Calculated properties

Formula, Space group, Functional, Remark, Result, experimental value
RbGeBr3, "Ama2, #40", r2SCAN+rVV10, -, net magnetization 0.0 μ_B/atom, -
SrPtSb, "P63/mmc, #194", DFT-r2SCAN, -, atomic volume 27 A^3/atom, -
TiNi4Zn3, "Im-3m, #229", DFT-PBE, -, crystallographic density D_x 7.99 g/cm³; energy relative to the most stable decomposition products 85 meV atom⁻¹; cohesive energy per atom 3.70 eV atom⁻¹; N(E_F) 0.81 per eV per atom, -
MgPd5P, "P4/mmm, #123", DFT-r2SCAN, -, heat of formation -0.6 eV atom⁻¹, -
YCuTe2, "R-3m, #166", DFT-r2SCAN, -, heat of formation -0.9 eV atom⁻¹, -
Ca5Cu2Cd, "I4/mcm, #140", PET-MAD corrected by r2SCAN, -, latent heat of melting normalised by the volume of the cold crystalline solid 0.54 kJ/cm³, -
hexagonal La2O3, "P-3m1, #164", r2SCAN+rVV10, -, crystallographic density D_x 6.66 g/cm³; energy relative to the most stable decomposition products -452 meV atom⁻¹; cohesive energy per atom 7.12 eV atom⁻¹, "density = 6.51 g/cm³ (theoretical full density), cohesive energy = 7.0141 eV per atom (0 K)"
MgCr2HfN4, "P2/m, #10", DFT-r2SCAN, -, atomic volume 10 A^3/atom, -
Ca2ZrSi4O12, "P21/m, #11", G0W0 with the Bethe-Salpeter equation (from r2SCAN), "estimated for the indirect exciton, with the direct one at 6.78 eV", calculated optical band gap (G0W0-BSE) 6.59 eV, -
RbCuF3, "Pbam, #55", DFT-r2SCAN, -, atomic volume 14 A^3/atom, -
AuPTe, "P212121, #19", r2SCAN+D4, -, net magnetization 0.0 μ_B/atom, -
Rb2SiS3, "C2/m, #12", "G0W0 from r2SCAN, before the exciton", -, one-shot GW bandgap before subtracting the exciton binding energy 5.14 eV, -
BaGeO2, Cc, DFT-r2SCAN, -, net magnetization 0.0 μ_B/atom, -
Li9Mg7N8, "F-43m, #216", DFT-PBEsol, -, net magnetization 0.0 μ_B/atom, -
Li2PtS3, "C2/m, #12", r2SCAN+rVV10, -, partial charge on sulfur from Bader analysis -0.79 e, -
Sr4FeAlO8, P4/mmm, DFT-r2SCAN, -, heat of formation -2.7 eV atom⁻¹, -
Sr2InTaO6, "R3, #146", DFT-r2SCAN, -, atomic volume 15 A^3/atom, Sr2InTaO6 (C2/m): volume = 13.61 Å³/atom (diffraction)
TiClF3, "I4/m, #87", r2SCAN+rVV10, -, net magnetization 0.0 μ_B/atom, -
CdNiCo3O8, R-3m, r2SCAN+U, -, atomic volume 12 A^3/atom, -
Lu3BO6, "Cmc21, #36", DFT-HSE06, -, calculated min. direct gap 6.45 eV, -
Cs2PdICl5, "I4mm, #107", DFT-r2SCAN, -, crystallographic density D_x 3.85 g/cm³; energy relative to the most stable decomposition products 22 meV atom⁻¹; cohesive energy per atom 2.83 eV atom⁻¹, -
NaAgCl3, Cc, HSEsol, -, heat of formation -1.0 eV atom⁻¹, -
Cu3MnO4, P42/mmc, r2SCAN+U, -, largest atom-resolved magnetic moment 3.88 Bohr magnetons; spontaneous magnetization 0.00 T; energy by which FM order is favored over the best competing order -1 meV per magnetic atom, -
CaCo2Ge2, "I4/mmm, #139", DFT-PBE, -, crystallographic density D_x 6.15 g/cm³; energy relative to the most stable decomposition products -52 meV atom⁻¹; cohesive energy per atom 4.35 eV atom⁻¹; N(E_F) 0.42 per eV per atom, -